Simulation summary

HSE predicts that Mo4 Nb1 W1 in P3m1, No. 156 has a ΔE_f of -0.06 eV/atom.
r²SCAN predicts that Au1 Ca1 F5 in P-1, No. 2 (-0.5% isotropic strain within the (001) plane) has an a-axis length of 4.268 Å, a lattice parameter c of 5.972 Å, a mass per unit volume of 4.675 g/cm^3, a nearest-neighbor distance averaged over all atoms of 1.987 Å, a min. F–1NN distance of 1.924 Å and a largest F–ligand distance in the first coordination shell of 2.134 Å.
r²SCAN-L predicts that La1 N4 Sc3 in P4/mmm, No. 123 has a mean atomic volume of 13.4 Å3/atom.
GGA-PBEsol predicts that Ba2 Ge1 Si1 in Amm2, No. 38 (remark: doubtful) has an electrical resistivity at 300 K of 69.3 μΩ·cm.
r²SCAN+SOC gives Mo1 Ru4 Ti3 in Pmmm, No. 47 a mean atomic volume of 14.5 Å3/atom.
vdW-DF-cx+U gives MnGa2S2Se2 in P1 a largest on-site spin moment of 4.552 μ_B.
GGA-PBEsol predicts that Ca3 Cd1 Ru2 Zn6 in R3m, No. 160 has a K_0 of 86 GPa.
revTPSS gives Rh2 Ta1 Zn1 in I4/mmm, No. 139 a mean atomic volume of 14.3 Å3/atom.
Experimentally, unstrained Bi1 La2 O2 (I4/mmm) has a = 4.084 Å (powder). r²SCAN predicts that Bi1 La2 O2 in I4/mmm, No. 139 (-1.6% isotropic strain within the (001) plane) has an a-axis length of 4.013 Å, a lattice parameter c of 14.42 Å, a mass per unit volume of 7.419 g/cm^3, a nearest-neighbor distance averaged over all atoms of 2.627 Å, a min. La–1NN distance of 2.361 Å and a largest La–ligand distance in the first coordination shell of 2.361 Å.
r²SCAN gives As1 Mg2 P7 in P1, No. 1 an effective mass of electrons of 0.42 m_0.
HSE12s predicts that B2 Ir1 La1 Ru1 in I-4m2, No. 119 (fixed LaRuCoB2 cell) has a calculated energy band gap of 0.00 eV.
GGA-PBEsol predicts that Cd1 Mg1 O4 Zn2 in Amm2, No. 38 (remark: without LO-TO splitting) has a highest-frequency Γ mode without LO–TO splitting of 572 cm^-1.
HSE06+D3(BJ) predicts that As1 Br1 Te1 in P3m1, No. 156 has a lowest optical phonon frequency at Γ (imaginary shown as negative) of 80.57 cm^-1.
HSE predicts that Mg2GaSi in Amm2 has a transverse acoustic velocity v_T in polycrystalline form of 3.273 km s⁻¹ and an elastic-constant Debye temperature T_D of 403.6 K.
PET-OMat-S (machine-learned potential) predicts that Ga1 In2 P2 Sb1 in P3m1, No. 156 has an elastic tensor component C44 of 24.11 GPa, a Hill-averaged Poisson ratio of 0.292, an empirical Vickers hardness estimate of 3.602 GPa, a polycrystalline longitudinal sound velocity of 4.103 km s⁻¹, a transverse acoustic velocity v_T in polycrystalline form of 2.223 km s⁻¹ and an elastic-constant Debye temperature T_D of 244.1 K.
DFT-LDA gives Cs1 H2 Na1 Pd1 in I4mm, No. 107 (-1.5% isotropic strain within the (001) plane) a mean atomic volume of 19.7 Å3/atom.
When CdS (wurtzite, P63mc) at ambient pressure is measured, the band gap is 2.5 eV. DD-r²SCANH gives wurtzite CdS (under an applied pressure of 6 GPa) a calculated energy band gap of 2.79 eV.
Experimentally, unstrained PdCoO2 (R-3m) has a band gap of 0 eV (a metal, no gap). HISS predicts that delafossite PdCoO2 (uniaxial [1-100] strain of +1.5%) has a calculated energy band gap of 0.00 eV.
r²SCAN gives Be3 Cd2 S1 Te4 in Cm, No. 8 a mean atomic volume of 25.1 Å3/atom.
HSE predicts that Ag2 Cu1 Mg3 in P4/mmm, No. 123 (fixed Mg3AuAg2 cell) has a calculated energy band gap of 0.00 eV.
HSE12 gives HfTiN2O in I4mm (+0.8% biaxial strain in the (110) plane) a calculated energy band gap of 2.50 eV.
MACE-MPA-0 (machine-learned potential) predicts that Al1 Cu2 Pt1 in P4/mmm, No. 123 has an elastic tensor component C44 of 84.70 GPa, a Hill-averaged Poisson ratio of 0.342, a polycrystalline longitudinal sound velocity of 4.767 km s⁻¹, a transverse acoustic velocity v_T in polycrystalline form of 2.337 km s⁻¹ and an elastic-constant Debye temperature T_D of 329.8 K.
GGA-PBEsol predicts that C1 Si3 in P-4m2, No. 115 (+1.6% isotropic strain within the (001) plane) has a strain component in the direction normal to (001) of -1.196 %.
r²SCAN predicts that Ca3YLu2Co6 in Cmmm has a lowest optical phonon frequency at Γ (imaginary shown as negative) of 80.04 cm^-1.